DFT results

[r²SCAN] In2AsSe in P4/mmm: mass density = 6.71 g/cm^3, E_compound − E_competing phases = 122 meV/atom, atomisation energy per atom = 2.96 eV per atom, total density of states (TDOS) at EF = 0.22 per eV per atom
[r²SCAN] titanium molybdenum boride Ti3MoB4 in Pm, (10-1) facet: surface energy σ = 3.36 J/m²
[Boltzmann equation in r2SCAN, with Hg's mass set to 60.7] Hg2GeSiP4 in I-4, temperature: 300, mass of: Hg, mass: 60.7: orientation-averaged phonon thermal conductivity at 300 K from the Boltzmann transport equation using r²SCAN and a modified mass for one element = 5.47 W/(m·K), r2SCAN Boltzmann-transport lattice thermal conductivity κl along the best-conducting direction at 300 K after mass substitution on one element = 5.59 W/(m·K), κ_lat along the lowest-conductivity axis (T = 300 K, BTE, r²SCAN, mass of one atomic species changed) = 5.23 W/(m·K), r2SCAN-BTE phonon thermal conductivity anisotropy factor (highest/lowest direction) at 300 K after changing the atomic mass of one element = 1.07, κ_lat (avg., isotopically pure, 300 K, r2SCAN-BTE, mass of one element modified) = 5.50 W/(m·K), mean fractional linewidth ⟨Γ/ω⟩ at T = 300 K from the phonon BTE (r2SCAN, one element assigned a different mass) = 1.98 %
[r2SCAN+rVV10] Mg3Se2S in P-3m1, temperature: 300: c-axis phonon thermal conductivity κph at T = 300 K (Boltzmann transport equation, r²SCAN meta-GGA) = 5.13 W/(m·K)
[HSE06] anti-bixbyite Zn3N2: V/N = 11.6 Å³/atom
[G0W0 from r2SCAN (with r2SCAN's spin-orbit coupling added)] ordered Mg0.8Hg0.2S in R3m: computed direct bandgap Eg,dir (G0W0 with SOC) = 2.70 eV, computed ΔEg (direct minus fundamental, SOC-corrected G0W0) = 0.00 eV
[HSE06] barium molybdenum oxide Ba3MoO6 in P21/c: computed bandgap energy = 3.52 eV
[anisotropic Eliashberg theory in r2SCAN] Zr6C2N in P42/mnm: anisotropic Eliashberg Tc with the r2SCAN functional (incl. SOC correction, if any) = 1.5 K
[r2SCANh] potassium lead oxide K2PbO3 in Cmc21: computed bandgap energy = 2.66 eV
[r2SCAN+DMFT at 600 K with a fixed double counting, paramagnetic, with an assumed rate for phonons] MnAl3 in P63/mmc, double counting: fixed, bands: r2scan, kelvin: 600: electrical resistivity at 600 K from dynamical mean-field theory = 135 μΩ·cm
[r²SCAN] GaTiOF5 in P1: proportion of the positive part of the thermal expansion coefficient α at 300 K cancelled by phonons with Grüneisen parameter γ < 0, from the r2SCAN functional = 1 %, r2SCAN full-QHA average linear CTE at 300 K = 24.2 ×10⁻⁶ K⁻¹, adiabatic-to-isothermal elastic relaxation strength at 300 K with the r2SCAN meta-GGA = 11.79 parts per thousand
[r2SCAN, for the best-conducting or the mean polarisation] yttrium scandium telluride Y2ScTe4 in C2/m: energy of the first plasmon for the polarisation of highest conductivity or averaged over polarisations = 1.11 eV
[r²SCAN] intermetallic TaNi5Cu2 in I4/mmm, (114) facet, spin polarisation off: surface energy σ = 2.20 J/m²
[HSE06] barium tantalum oxide Ba4Ta2O9 in P321: V/N = 17.3 Å³/atom [measured: Ba4Ta2O9 (P63/m): volume = 17.83 Å³/atom (diffraction)]
[HSE06] AlTi2O5 in Cmcm: computed bandgap energy = 1.56 eV
[r2SCAN+rVV10] Ag2TeSe2 in C2/m, (111) facet: surface energy σ = 0.35 J/m²